Computed values

compound & symmetry & system & expt. & functional & average volume per atom [Å³ per atom] \\
\hline
Pd2Si & P63/mmc & at 20 GPa & Pd2Si (P-62m) at ambient pressure: volume 13.94 Å³/atom (diffraction) & PET-OMAD-S (machine-learned potential) & 12.7 \\
Y$_3$GaSe$_2$ & Immm & - & - & GGA-PBEsol & 23.5 \\
beta-SnS & - & +3% (001) biaxial strain & unstrained SnS (Pnma): volume 24.31 Å³/atom (diffraction) & r²SCAN & 25.8 \\
C$_5$H$_6$N$_2$O$_4$ & P$\bar{1}$ & +1% (010) biaxial strain & unstrained C5H6N2O4 (P-1): volume 9.88 Å³/atom (293 K, diffraction) & r2SCAN+D3(BJ) & 9.3 \\
Rh$_4$CuZnGa$_2$ & P4/mmm & - & - & GGA-PBEsol & 13.2 \\
BaSr$_2$Mg$_3$O$_6$ & C2 & - & - & PET-OMat-S+D3(BJ) (machine-learned potential) & 15.9 \\
Ni$_4$Cu$_5$Sn$_3$ & P3m1 & -0.5% (11$\bar{2}$0) biaxial strain & - & r²SCAN & 13.2 \\
Sn$_3$SeTe$_2$ & C2/c & -2.4% (001) biaxial strain & - & SOGGA & 28.3 \\
Cu$_2$HgSnSe$_4$ & Amm2 & - & Cu2HgSnSe4 (I-42m): volume 24.25 Å³/atom (diffraction) & MACE-MPA-0 (machine-learned potential) & 25.7 \\
Pd4In3Sn3 & Pm & - & - & r²SCAN & 20.5 \\
Sc$_2$AlNbO$_7$ & C2/m & C2/m chemical order, 100% hetero-pairs & - & optPBE-vdW & 13.4 \\
CoRuZrSi2 & F222 & - & - & HSE & 14.3 \\
CdMnS$_2$ & Cm & - & - & GGA-PBEsol & 22.3 \\
YRh$_2$B$_2$C & I4/mmm & - & - & HSE12 & 12.1 \\
Zr$_3$Pd$_4$Si$_4$ & Immm & - & - & r²SCAN & 16.1 \\
Ba$_2$ScBiN$_6$ & P4/mmm & [110] axis strained uniaxially by +2.4% & - & CHGNet 0.3.0 (machine-learned potential) & 16.7 \\
Nb$_4$Pd$_3$PtSi$_8$ & I$\bar{4}$2m & - & - & PET-OMat-S (machine-learned potential) & 15.4 \\
In$_4$Al$_3$N$_2$P$_5$ & R3m & - & - & r²SCAN & 20.3 \\
SrAg$_4$ & I4/mmm & -0.8% (100) biaxial strain & - & GGA-PBEsol & 22.3 \\
Sc$_4$Si$_3$GeO$_{14}$ & R$\bar{3}$m & - & - & MACE-MPA-0 (machine-learned potential) & 9.6 \\
Mo$_2$SnSi & R3m & - & - & GGA-PBEsol & 16.3 \\
SrB6 & Pm-3m & - & - & HSE & 10.5 \\
Ga$_5$Al$_3$P$_8$ & Amm2 & - & - & r²SCAN & 20.3 \\
FeNiAl$_2$ & P4/mmm & - & - & EAM (force field) & 13.3 \\